First-principles data

| Formula | Symmetry | experiment | Functional | V(300 K) from r2SCAN with phonon contributions [Å³ per atom] |
|---|---|---|---|---|
| Zr2Co2Ga | Immm, #71 | - | r²SCAN, at 300 K with vibrations | 16.13 |
| Nb3Sb2Te5 | I-43m | - | r²SCAN, at 300 K with vibrations | 24.40 |
| sulvanite Cu3NbTe4 | P-43m, #215 | - | r²SCAN+rVV10, at 300 K with vibrations | 26.06 |
| Ti3SiC2 | P63/mmc | volume 12.06 Å³/atom (diffraction) | r²SCAN, at 300 K with vibrations | 12.13 |
| SbTe | P-3m1 | - | r²SCAN+rVV10, at 300 K with vibrations | 32.86 |
| Ca2PrSi4 | Immm, #71 | - | r²SCAN, at 300 K with vibrations | 22.66 |
| two-layer pseudowollastonite (CaSiO3) | C2/c | volume 13.27 Å³/atom (diffraction) | r²SCAN, at 300 K with vibrations | 13.41 |
| Cs2Li2TiO4 | P-1, #2 | - | r²SCAN, at 300 K with vibrations | 17.46 |
| MgAl2Si2 | P-3m1 | - | r²SCAN, at 300 K with vibrations | 19.37 |
| Hf5Si4 | P41212 | - | r²SCAN, at 300 K with vibrations | 17.80 |
| La4CoNi | Pmc21, #26 | - | r²SCAN, at 300 K with vibrations | 27.04 |
| Ca3Rh7B2 | R-3m, #166 | - | r²SCAN, at 300 K with vibrations | 15.72 |
| Li4PbO4 | Cmcm | volume 10.99 Å³/atom (diffraction) | r²SCAN, at 300 K with vibrations | 11.12 |
| Hf3BN2 | Cmcm, #63 | - | r²SCAN, at 300 K with vibrations | 12.12 |
| δ′-dititanium nitride | I41/amd, #141 | volume 12.58 Å³/atom (diffraction) | r²SCAN, at 300 K with vibrations | 12.68 |
| ThNi5 | P6/mmm | volume 13.96 Å³/atom (diffraction) | r²SCAN, at 300 K with vibrations | 13.86 |